## BrCa₂Cl₅Cs₂ in Cmmm
r²SCAN results
theoretical band gap: 5.84 eV

## GeAs2S2Te2 in Cm
r²SCAN results
mean distance from the As site to its first shell of neighbours: 2.785 Å

## PbSSeSn in Pm, -0.75% uniaxial deformation along [010]
LDA results
energy relative to the unstrained cell: 0.229 meV/atom
uniaxial stress, positive in tension: -0.387 GPa

## Heusler CuNi₂Sn
SevenNet-l3i5 (machine-learned potential) results
volume: 13.3 Å³/atom
measured: volume 13.05 Å³/atom (diffraction)

## dhcp gold, initial symmetry P63/mmc
EAM (force field) results
energy relative to the fcc structure: 0.53 meV/atom

## CdZnO2 in Cm
PBE results
density: 5.977 g/cm³
mean distance to the nearest neighbour: 2.057 Å
lattice constant a: 12.59 Å
lattice constant b: 3.452 Å
lattice constant c: 6.066 Å
β of the conventional cell: 117.9 °

## Co₂NiSi₃Ti₃ in Amm2, +2.25% equibiaxial strain in (001)
optB88-vdW results
density of states within about 0.2 eV of the Fermi level: 0.795 states/eV per atom

## Li2SrTaNbSe7 in Cmmm
MACE-MPA-0 (machine-learned potential) results
remark: without LO-TO splitting
highest zone-center phonon frequency: 321 cm-1

## Al₃Ga₃N₈Y₂ in Pm, in the unit cell of In₂Ga₃Al₃N₈
PBEsol results
hole mass (harmonic mean over directions): 0.743 m_e

## BiGe₂Sb₃Te₈ in Cm, +3% uniaxial deformation along [010]
PBEsol results
lattice constant a: 25.80 Å
lattice constant b: 4.377 Å
lattice constant c: 7.311 Å
density: 7.018 g/cm³
mean distance to the nearest neighbour: 2.961 Å
shortest distance from Sb to its first shell of neighbours: 2.972 Å

## PbSnSTe in R3m, -1.2% biaxial strain in the (11-20) plane
revPBE results
theoretical smallest direct gap: 0.443 eV

## Ta₂Zr in I4/mmm, -3% uniaxial deformation along [001]
PET-MAD-S 1.6 (machine-learned potential) results
lowest optical phonon at the zone centre (negative if imaginary): 121.1 cm⁻¹